DFT results

Experiment gives unstrained GaSe (P63mc) a volume of 24.41 Å³/atom (diffraction). CHGNet 0.3.0+D3(BJ) (machine-learned potential) predicts that delta-GaSe (P63mc) (+2.4% biaxial strain in the (0001) plane) has an average volume per atom of 24.4 Å3/atom.

PW91 gives NaMnBi (P4/nmm) (biaxial ε_∥ = +1.5%, (110) plane) a magnetic moment of 0.00 μB per atom.

LDA predicts that full-Heusler VFe2Al has an average volume per atom of 10.9 Å3/atom.

PBEsol gives La2MnCoSi2 (P-4m2) (ε_[110] = +2.4%, uniaxial) (remark: doubtful) a σ_uniaxial (tensile > 0) of 4.265 GPa.

In experiments on unstrained Cs (Im-3m), the volume is 111.66 Å³/atom (78 K, diffraction). PBE predicts that Cs (Im-3m) (-3% biaxial strain in the (111) plane) has an average volume per atom of 113.0 Å3/atom.

SevenNet-l3i5 (machine-learned potential) predicts that PbFeO2 (P4/mmm) (remark: doubtful: it relaxed to a cell whose proportions differ from the given one's by over 8%) has a lowest ω_opt(Γ) (< 0 if imaginary) of -199.0 cm^-1.

PBE+U predicts that Mn3Tl2Te6O18 (P-1) has a magnetic moment of 0.17 μB per atom.

PBEsol gives Hf2VN3 (P-3m1) (+1.2% biaxial strain in the (11-20) plane) an average volume per atom of 10.5 Å3/atom.

r2SCAN gives NbW (Cmmm) (-0.75% uniaxial strain along [010]) an electronic density of states near the Fermi level (within about 0.2 eV) of 0.638 states/eV per atom, a mean carrier speed at the Fermi energy of 7.329 10⁵ m/s, an energy difference ΔE with respect to the unstrained lattice of 0.274 meV per atom and a σ_uniaxial (tensile > 0) of -1.008 GPa.

PBE predicts that GaAlBN3 (P3m1) has a cell parameter a of 2.993 Å, a c lattice constant of 14.67 Å, a ρ_calc of 4.365 g/cm³ and a mean nearest-neighbour distance of 1.742 Å.

Experiment gives LuNiSb (F-43m) a longitudinal speed of sound of 4.5 km/s (polycrystal, 295 K, ultrasonic pulse measurement) and a transverse speed of sound of 2.585 km/s (polycrystal, 295 K, ultrasonic pulse measurement). PET-OMat-S (machine-learned potential) gives half-Heusler LuNiSb (F-43m) a polycrystalline longitudinal sound velocity of 4.453 km s⁻¹, an aggregate shear-wave velocity V_S of 2.654 km s⁻¹ and a θ_D from elastic constants of 320.1 K.

LDA predicts that V2N (P-3m1) has a lowest ω_opt(Γ) (< 0 if imaginary) of 240.0 cm^-1.

PBEsol gives CaCdSnH2 (P3m1) a ρ_calc of 5.267 g/cm³, a mean nearest-neighbour distance of 2.024 Å, a cell parameter a of 4.678 Å, a c lattice constant of 4.546 Å and an average distance from the Ca site to its 6 nearest neighbors of 2.707 Å.

PBEsol gives NbZrCN (R3m) (under an applied pressure of 10 GPa) an electronic density of states near the Fermi level (within about 0.2 eV) of 0.322 states/eV per atom and a mean carrier speed at the Fermi energy of 6.811 10⁵ m/s.

MACE-MPA-0 (machine-learned potential) predicts that InGaAlSb3 (P3m1) has a G_H of 22.09 GPa, a Young's modulus (Voigt–Reuss–Hill average) of 57.15 GPa, a c11 of 81.26 GPa, a c12 of 30.85 GPa, a c13 of 25.75 GPa and a c33 of 88.07 GPa.

PET-OMat-S (machine-learned potential) predicts that Fe6GeAs (R-3m) has a G_H of 67.10 GPa, a Young's modulus (Voigt–Reuss–Hill average) of 176.6 GPa, a c11 of 266.9 GPa, a c12 of 117.1 GPa, a c13 of 95.24 GPa and a c33 of 292.2 GPa.

LDA predicts that ZrN (P63/mmc) has an electronic density of states near the Fermi level (within about 0.2 eV) of 0.260 states/eV per atom.

PBE predicts that RbLiTa2O6 (Amm2) has an effective mass of electrons of 0.51 m0.

PBE predicts that TlSe (thallium monoselenide) (Fm-3m) (remark: doubtful) has a ΔE (vs. I4/mcm phase) of 19.46 meV per atom.

PBE predicts that PtNiAl3 (P3m1) has an average volume per atom of 15.1 Å3/atom.

AM05 predicts that AgAuCuIn (P3m1) (remark: doubtful) has a mean carrier speed at the Fermi energy of 10.51 10⁵ m/s.

MACE-MPA-0 (machine-learned potential) predicts that NaFeAs (sodium iron arsenide) (P4/nmm) has an average volume per atom of 16.7 Å3/atom.

LAK gives Zr5VC4 (P-3m1) an electronic density of states near the Fermi level (within about 0.2 eV) of 0.277 states/eV per atom.

r2SCAN gives TaMoC2 (P-3m1) a computed energy band gap of 0.00 eV.